AlBNP (#156), biaxially strained by +2% in the (0001) plane
functional: PW91
strain-induced change in total energy: 11.49 meV/atom
avg. in-plane stress (+ = tension): 7.780 GPa

hafnium germanate (#115)
functional: MACE-MPA-0 (machine-learned potential)
lowest zone-center optical phonon frequency (negative if imaginary): 37.33 cm^-1

Bi3AlO6 (#146)
functional: MACE-MPA-0 (machine-learned potential)
c11: 125.1 GPa
c12: 109.4 GPa
c13: 43.84 GPa
c33: 92.40 GPa
c44: 13.90 GPa

FeNiB (#69), biaxially strained by -2% in the (010) plane
functional: PBE
electronic DOS in a window of about ±0.2 eV centered on the Fermi energy: 0.805 states/eV per atom
near-EF spin polarization: -12.30 %
maximum spin magnetic moment on a single atom: 1.745 Bohr magnetons
strain-induced change in total energy: 10.81 meV/atom
avg. in-plane stress (+ = tension): -9.343 GPa

Zr2TiC (#194), +1.6% equibiaxial strain in (0001), other strain components zero
functional: LDA
electronic DOS in a window of about ±0.2 eV centered on the Fermi energy: 0.661 states/eV per atom

Li2Cu2NCl (#71), +1.5% equibiaxial strain in (010), other strain components zero
functional: SevenNet-l3i5 (machine-learned potential)
strain-induced change in total energy: 1.868 meV/atom
avg. in-plane stress (+ = tension): 1.210 GPa

FeNi (Pm-3m)
functional: MEAM (force field)
mean atomic volume: 12 A^3/atom
measured: FeNi (P4/mmm): volume 11.49 Å³/atom (diffraction)

CuAu-ordered InGaSb2 (P-4m2)
functional: MS2
E − E(P3m1): -13.79 meV/atom

zinc metastannate (#155), biaxially strained by +2% in the (0001) plane
functional: HSE06@PBE
theoretical minimum direct energy gap: 2.946 eV
measured: unstrained ZnSnO3 (R-3): band gap 3.7 eV (powder, optical absorption)

NaCl-type lanthanum phosphide
functional: PBEsol
remark: without LO-TO splitting
highest-frequency Γ mode without LO–TO splitting: 169 cm^-1

WNbO4 (Cmmm)
functional: CHGNet 0.3.0 (machine-learned potential)
remark: doubtful: it relaxed to a cell whose proportions differ from the given one's by over 8%
lowest zone-center optical phonon frequency (negative if imaginary): -86.59 cm^-1

cobalt carbonate (#167)
functional: PBEsol
remark: not the ground state
maximum spin magnetic moment on a single atom: 2.503 Bohr magnetons

ZnWO4 (P2/c)
functional: HSE06@PBE
theoretical band-gap energy: 4.7 eV

germanium selenide (#186)
functional: rev-vdW-DF2
theoretical band-gap energy: 0.8 eV
measured: GeSe (Pnma): band gap 1.0 eV (single crystal, optical absorption)

InAlSb2 (#115), biaxially strained by +1.5% in the (001) plane
functional: PET-OMat-S (machine-learned potential)
mean atomic volume: 34 A^3/atom

Y2ScTiO6 (I4/m)
functional: PBE
ρ_calc: 5.059 g/cm^3
mean nearest-neighbour distance: 2.068 Å
length of lattice vector a: 5.499 Å
c lattice constant: 7.958 Å
avg. NN distance at the Y site (8 neighbors): 2.567 Å

MnFeCo6 (#123)
functional: optB86b-vdW
formation energy: 0.1 eV per atom

Cd6S5Se (#156)
functional: PBE
conduction-band effective mass: 0.10 mₑ

ZrSnS4, two-dimensional crystal, +2% in-plane uniaxial strain perpendicular to the shortest lattice vector
functional: PBE
in-plane lateral strain: -0.353 %

NiAu2O4 (#88)
functional: PET-OMAD-S (machine-learned potential)
c44: 35.47 GPa
ν (Hill average): 0.341
longitudinal acoustic velocity (polycrystalline average): 4.576 km/s
polycrystalline transverse sound velocity: 2.246 km/s
Debye characteristic temperature from elastic data: 331.9 K

Ca2SnSb (#38), biaxially strained by +1.6% in the (010) plane
functional: PBEsol
longest Ca–X distance (X = first-shell neighbor): 3.259 Å
out-of-plane strain normal to (010): -1.015 %

Ba3AlAs3 (Cmce), +0.75% shear strain between [010] and [001]
functional: PBE
conduction-band effective mass: 0.67 mₑ

Mn3Zn5O8 (#8)
functional: r2SCAN
net spin moment: 0.3 μB per atom

silver sulfide bromide (#146)
functional: LDA
formation energy: -0.2 eV per atom